Computed values

As measured, Zn2MgSe3 (alloy, P63mc) has a thermal conductivity of 2.287 W/(m K) (295 K, photopyroelectric calorimetry). According to r2SCAN, Zn2MgSe3 (Cmc2_1) (temperature: 300) has a lattice thermal conductivity along c at 300 K by the Boltzmann equation in r2SCAN of 12.80 W/(m K).